First-principles data

Within rev-vdW-DF2, ordered Sn0.5Ge0.5S (Pmn21) is found to have a directionally averaged hole effective mass (harmonic mean) of 0.321 m₀.
Within r2SCAN, chromium molybdenum nitride (CrMoN2) (P-3m1) (remark: doubtful) is found to have a volume of 9.0 Å3/atom.
Within PET-OMat-S (machine-learned potential), ordered W0.5Mo0.5O3 (P4mm) (+2.4% biaxial strain in the (001) plane, other dimensions held) is found to have an E_strained − E_unstrained of 24.34 meV/atom and an avg. in-plane stress (+ = tension) of 10.88 GPa.
Within PET-MAD-S 1.6 (machine-learned potential), CaPb3Se2S2 (P4/mmm) is found to have a compression modulus of 55 GPa.
Ni2GeSi (Pmc21) (-0.5% uniaxial strain along [010]) was studied in LDA, where its DOS within ~0.2 eV of EF equals 0.271 states/eV per atom.
Within PBEsol, ordered In0.5Al0.5N (I-42d) (+3.6% biaxial strain in the (001) plane, other dimensions held) is found to have a lowest ω_opt(Γ) (< 0 if imaginary) of 145.9 cm^-1.
TaSi (P63/mmc) (at 4.5 GPa) was studied in optB88-vdW (remark: doubtful), where its average vF equals 3.801 10⁵ m/s.
InAlPSb (Pmm2) (+2.4% uniaxial strain along [001], other dimensions held) was studied in PBEsol+D3(BJ), where its E_strained − E_unstrained equals 4.168 meV/atom and its axial stress under uniaxial loading (tensile positive) equals 2.073 GPa.
Within rev-vdW-DF2, ordered MoSe0.5Te1.5 (P3m1) (-1% biaxial strain in the (0001) plane) is found to have a volume of 23.9 Å3/atom.
Within PBE+SOC, GaAlNAs (P3m1) is found to have a DOS within ~0.2 eV of EF of 0.097 states/eV per atom.
mercury sulfide (HgS) (P3121) (at 1 GPa) was studied in PBEsol, where its volume equals 20.3 Å3/atom. Experimentally, HgS (P3221) at ambient pressure has a volume of 23.55 Å³/atom (diffraction).
strontium mercury silicide (SrHg2Si2) (I4/mmm) was studied in PBE, where its DOS within ~0.2 eV of EF equals 0.206 states/eV per atom.
intermetallic CuAl2 (I4/mmm) (+1.2% biaxial strain in the (001) plane) was studied in AM05, where its calculated electronic band gap equals 0.00 eV. As measured, unstrained CuAl2 (CuAl2 type, I4/mcm) has a band gap of 0 eV (a metal, no gap).
Within PBE, strontium indium sulfide (SrIn2S4) (Cccm) (+1.5% shear strain between [010] and [100]) is found to have an effective mass of electrons of 0.27 m₀.
Within PBE, Al3PBiSb (P3m1) is found to have an elastic tensor component C44 of 25.57 GPa, a Poisson's ratio (Voigt–Reuss–Hill average) of 0.277, a polycrystalline longitudinal sound velocity of 4.466 km/s, a polycrystalline transverse sound velocity of 2.482 km/s and a θD from elastic constants of 271.8 K.
Within PBEsol, Na2Cu2TeO6 (C2/m) (+1.5% uniaxial strain along [001]) is found to have a calculated minimum vertical band gap of 0.924 eV.
Within r2SCAN, LaLuAl2O6 (I-42m) is found to have a calculated minimum vertical band gap of 4.374 eV.
Within r2SCAN, titanium tin arsenide (Ti5SnAs6) (C2/m) is found to have a formation enthalpy of -0.75 eV per atom.
Within mBJ, Rb2AgInCl6 double perovskite (remark: doubtful) is found to have a directionally averaged hole effective mass (harmonic mean) of 0.982 m₀.
Within HSE06@PBE, ordered Sn0.2Si0.8C (Imm2) (-1% biaxial strain in the (001) plane) is found to have a calculated minimum vertical band gap of 1.867 eV.
Within PET-OMat-S (machine-learned potential), intermetallic AgCu2Al2 (R3m) is found to have a Hill-averaged shear modulus GH of 30.47 GPa, a Hill Young's modulus EH of 83.48 GPa, an elastic tensor component C11 of 144.9 GPa, an elastic tensor component C12 of 99.99 GPa, an elastic tensor component C13 of 66.03 GPa and an elastic tensor component C33 of 213.0 GPa.
Within GFN1-xTB (tight binding), a sheet of Mo2SSe3 (+2.25% biaxial strain in its plane) (remark: without LO-TO splitting) is found to have a highest optical phonon frequency at Γ of 345 cm^-1.
KTi2CP (P4mm) (-2.25% biaxial strain in the (110) plane, other dimensions held) was studied in PBEsol, where its lowest ω_opt(Γ) (< 0 if imaginary) equals 91.52 cm^-1.
Within PET-OMat-S (machine-learned potential), intermetallic AgCu2Al (R-3m) is found to have a volume of 14.0 Å3/atom.
Within MACE-MPA-0 (machine-learned potential), MgZnGeO4 (Imma) (remark: without LO-TO splitting) is found to have a highest optical phonon frequency at Γ of 627 cm^-1.
ordered Mg0.5Zn0.5O (P3m1) (-2.25% uniaxial strain along [11-20], other dimensions held) was studied in PET-OMAD-S (machine-learned potential), where its E_strained − E_unstrained equals 3.698 meV/atom and its axial stress under uniaxial loading (tensile positive) equals -4.509 GPa.
Hf2TiGeSi4 (Pm) (-1.2% uniaxial strain along [010]) was studied in PET-OMat-S (machine-learned potential), where its volume equals 16.8 Å3/atom.
Within PBEsol, TiSi2C2Sn (P3m1) (at 4 GPa) is found to have an a-axis lattice constant of 3.063 Å, a c-axis lattice parameter of 10.16 Å, a ρ of 4.963 g/cc, a mean nearest-neighbour distance of 2.048 Å, a shortest bond length from C to its first coordination sphere of 1.862 Å and a largest C–ligand distance in the first coordination shell of 1.890 Å.
Within PET-OMAD-S (machine-learned potential), titanium nickel germanide (TiNiGe) (Pnma) (+1.2% biaxial strain in the (010) plane) is found to have a volume of 13.6 Å3/atom.
Within PET-OMat-S (machine-learned potential), CdZnTe2 (R3m) (at 1 GPa) is found to have a lowest ω_opt(Γ) (< 0 if imaginary) of 30.48 cm^-1.
Zr2AlC MAX phase was studied in rev-vdW-DF2, where its volume equals 17.3 Å3/atom.
Within PBEsol, intermetallic AgCo (R-3m) is found to have a volume of 13.7 Å3/atom.